First-principles data

With rSCAN, we obtain for Si₂GeC (space group P4̄m2) a DOS within ~0.4 eV of E_F of 0.123 states/eV per atom.
With PBE, we obtain for As substituting for Se (As_Se) (site 2 of 3) in a sheet of Sn₃S₂Se₃Te (sublattice concentration 1/9) a workfunction of 5.7 eV.
Calculations on neutral interstitial Li (Liᵢ) in ordered Mg₀.₅Zn₀.₅O (space group R3̄m) (+2.4% biaxial strain in the (0001) plane (cubic {111}), 28-atom supercell, referenced to the pure elements) with PBE (remark: doubtful: it includes the strain energy of another functional's geometry) yield an E_form of 2.6 eV.
With PBEsol, we obtain for the (100) surface plane of MnRbTe₂ (space group I4̄m2) (d_slab = 8.6 Å) a surface formation energy of 0.2 J m-2.
With HSE06@PBE, we obtain for the (112̄0) surface plane of Cd₂BaP₂ (space group P3̄m1) (d_slab = 6.7 Å) a calculated E_g (direct) of 1.119 eV. When bulk Cd2BaP2 (P-3m1) is measured, the band gap is 1.46 eV (powder, photoluminescence).
Calculations on AlGaInP₃ (space group Cm) with MS2 yield a calculated E_g (direct) of 2.007 eV.
Calculations on the (112̄0) surface plane of HfCdO₃ (space group R3c) (d_slab = 11.0 Å) with PBEsol yield a surface formation energy of 1.2 J m-2.
Calculations on the (112̄0) surface plane of ordered Ga₀.₇₅Al₀.₂₅As (space group P3m1) (d_slab = 10.1 Å) with PBE0@PBE yield a calculated electronic band gap of 2.5 eV. As measured, Ga0.75Al0.25As (alloy, F-43m) has a band gap of 1.81 eV (film, 300 K, direct, reflectivity).